DFT results

Task: estimate the HSE06 result for NiIrSi2 [Pmm2, No. 25].
Answer: volume 12 Å3/atom

Task: estimate the WC result for VLi2KSe4 [I-42m, No. 121].
Answer: volume 25 Å3/atom

Task: estimate the PBEsol result for Ta2TiCN2 [P-3m1, No. 164].
Answer: electrical resistivity at 300 K 24 μΩ-cm

Q: What does r2SCAN give for InKCl3 [R3, No. 146] (+1% (0001) biaxial strain, out-of-plane dimension fixed)?
A: The lowest ω_opt(Γ) (< 0 if imaginary) is 49.03 cm^-1, the ε∞ (isotropic average) is 3.054 and the orientationally averaged refractive index in the long-wavelength limit is 1.748.

Q: What does PET-MAD-S 1.6 (machine-learned potential) give for AuCs2Br [R3m, No. 160]?
A: The single-crystal elastic constant C44 is 8.30 GPa, the isotropic Poisson ratio (VRH) is 0.277, the vL (polycrystal) is 1.898 km s⁻¹, the shear sound speed (polycrystalline) is 1.055 km s⁻¹ and the ΘD (elastic) is 96.51 K.

Q: What does rMS-RPBEl give for NiMn3 [Pm-3m, No. 221] (remark: doubtful)?
A: The volume is 10 Å3/atom.

Q: What does r2SCAN give for Cu3Au3Ti2ZrHf3 [Cmm2, No. 35] (+1.2% [001] uniaxial strain) (remark: without LO-TO splitting)?
A: The ω_max(Γ) is 251 cm^-1.

Q: What does LDA give for IrTa [P4/mmm, No. 123]?
A: The N(E) within ~0.2 eV of EF is 0.701 states/eV per atom, the average electron speed at the Fermi level is 6.674 10⁵ m/s, the polycrystalline shear modulus in the Voigt-Reuss-Hill approximation is 125.7 GPa, the Hill-averaged Young's modulus is 333.9 GPa, the single-crystal elastic constant C11 is 518.3 GPa and the single-crystal elastic constant C12 is 178.9 GPa.

Q: What does SevenNet-0 (machine-learned potential) give for Ga4InN2As3 [R3m, No. 160]?
A: The E_form is 0.0 eV per atom.

Q: What does PBEsol give for LaSr2SbO6 [C2/m, No. 12]?
A: The total (electronic + ionic) dielectric constant is 21.
Experiment gives LaSr2SbO6 (cubic) a static permittivity of 13.6 (at 1 MHz).

Task: estimate the r²SCANh result for 2H-WSe2.
Answer: theoretical VBM–CBM gap 1.5 eV
Experiment gives WSe2 (P63/mmc) a band gap of 1.2 eV (n-type).

Task: estimate the HISS result for VCdAg2Te4 [I-42m, No. 121] (-0.5% [001] uniaxial strain) (remark: doubtful: it relaxed to a cell whose proportions differ from the given one's by over 8%).
Answer: theoretical VBM–CBM gap 0.0 eV

Q: What does HSE06 give for CuNi2Ta [P4/mmm, No. 123]?
A: The theoretical VBM–CBM gap is 0.0 eV.

Task: estimate the evGW0@r²SCAN result for RbCsHCl [R3m, No. 160].
Answer: theoretical minimum direct band gap 6.436 eV

Task: estimate the GFN1-xTB (tight binding) result for ZrSi3C4 [Amm2, No. 38].
Answer: bulk modulus K 173 GPa

Task: estimate the DD-RSH-CAM result for AgAlSe2 [P3m1] (+0.5% uniaxial strain along [1-100]).
Answer: theoretical minimum direct band gap 2.031 eV
Experiment gives unstrained AgAlSe2 (I-42d) a band gap of 2.55 eV.